DFT results

tetragonal AlAsO4 (No. 109) by HSE => volume 9 Å³ per atom [expt.: AlAsO4 (P3121): volume 13.61 Å³/atom (173 K, diffraction)]
indium β-alumina (InAl11O17) by r²SCAN => MFP below which phonons contribute 50% of κ_lat at room temperature (r²SCAN, BTE) 17.2 nm, directionally averaged lattice thermal conductivity κl at room temperature for a monoisotopic composition (Peierls–Boltzmann equation, r2SCAN) 7.00 W/(m K), four-phonon (4ph) share of scattering among the phonons responsible for heat transport at room temperature from the Peierls–Boltzmann equation in r2SCAN 9.0 %
triclinic Gd8Sc8W7TeO48 (No. 1) by r²SCAN => Young's modulus of elasticity 207 GPa
cubic CuSc2Te4 (No. 227), (100) slab by r²SCAN => E_surf 0.4 J/m²
rhombohedral AgCu3O2 (No. 166), temperature: 900, bands: hse06, carriers: holes, doping: 19 by AMSET without the carriers' screening of phonons (r2SCAN's bands fitted to HSE06's, with spin-orbit coupling) => p-type carrier mobility at 900 K computed with AMSET 3 cm²/(V s), μh (AMSET, 900 K, second-best axis) 4 cm²/(V s), ratio of POP to total scattering rate for holes in the pristine crystal at T = 900 K 83 %, Fröhlich scattering rate for holes in the pristine material at 900 K 201.6 per ps, μp from AMSET at 900 K and 10¹⁹ holes/cm³ 3 cm²/(V s), AMSET-predicted p-type electrical conductivity at a carrier density of 10¹⁹ cm⁻³ and T = 900 K 5 S/cm
δ-Ni2Si by r²SCAN => majority-minus-minority spin polarisation of the current 0.00 %, minimum directional plasma frequency 4.16 eV, largest principal plasma frequency 4.50 eV, ρλ product 11.6 10⁻¹⁶ Ω m², best-axis ρλ product 10.5 10⁻¹⁶ Ω m², ρλ along the worst axis 12.9 10⁻¹⁶ Ω m²
Zr3TiTa16N24 (C2/m) by r2SCAN, with independent particles => film extinction coefficient at 248 nm 1.19, real part of the film's complex refractive index at 248 nm 2.62
hexagonal Y3Zr2In3 (No. 193) by r²SCAN => enthalpy of formation -0.5 eV per atom
monoclinic CuAlSi2As4 (No. 7) by r²SCAN => computed band-gap energy 1.0 eV
monoclinic SiO2 (No. 6) by r²SCAN => ε(0) 4 [expt.: SiO2 (amorphous, vitreous silica): static permittivity 3.8 (293 K)]
tetragonal Ba2Sr2P2O (No. 139) by r2SCAN+rVV10 => computed smallest direct band-gap energy Eg,dir 0.87 eV
rhombohedral CO2 (No. 166) by rev-vdW-DF2 => enthalpy of formation -1.4 eV per atom
Bi4AsO4Te (Cmmm) by Meep, on r2SCAN => contrast of the reticle's dense line/space pattern 93.2 %, mask's best-focus shift between two pitches 11.2 nm
trigonal Mn2SnO6 (No. 162) by r2SCAN+U => highest magnetic moment on any atom 2.57 Bohr magnetons, magnetization 0.77 T, energy of the lowest non-ferromagnetic order relative to the ferromagnetic state 2 meV per magnetic atom
cubic Mg49Ge17Bi6Sb4 (No. 216) by HSE => enthalpy of formation -0.3 eV per atom
monoclinic OsAs2P2 (No. 14), wavelength: 650, thickness: 1000, diameter: 20, bias: 1, gap: HSE06, bands: hse06 by a photodiode's simulation (drift-diffusion, with HSE06's gap and carriers and r2SCAN+rVV10's spectrum) => photodiode cut-off frequency 16.05 GHz, quantum efficiency at a wavelength of 650 nm 98 %, bandwidth-efficiency product 15.78 GHz, saturation photocurrent density 1611.0 A/cm²